Task: estimate the PBEsol+SOC result for HgLiFrS2 (space group I-4m2).
Answer: average electron effective mass 0.16 m_e

Q: What does DD-r²SCANH give for AlGaMgO4 (space group Imma)?
A: The calculated direct gap Eg,dir is 7.632 eV.

Task: estimate the MACE-MPA-0 (machine-learned potential) result for Al2Ga2N3As (space group Cm).
Answer: formation energy -0.54 eV atom⁻¹

Task: estimate the HSE06+D3 result for CIN (space group R3m) (at 4 GPa) (remark: without LO-TO splitting).
Answer: highest optical phonon frequency at Γ 2314 1/cm
In experiments on CIN (R3m) at ambient pressure, the highest zone-centre phonon is 2172 cm⁻¹ (78 K, Raman).

Task: estimate the PET-MAD-S 1.6 (machine-learned potential) result for ZnSn2CdTe4 (space group C2/m).
Answer: average volume per atom 28.8 Å^3/atom

Q: What does EV93 give for Li2Tl2STe3 (space group C2)?
A: The average electron effective mass is 0.24 m_e.

Task: estimate the HSE result for Cd3ZnO4 (space group I4/mmm).
Answer: calculated band gap Eg 0.89 eV
Experiment gives Cd3ZnO4 (alloy, Fm-3m) an optical gap of 2.8 eV.

Q: What does LDA give for Cd3MgTe4 (space group Amm2)?
A: The calculated band gap Eg is 0.99 eV.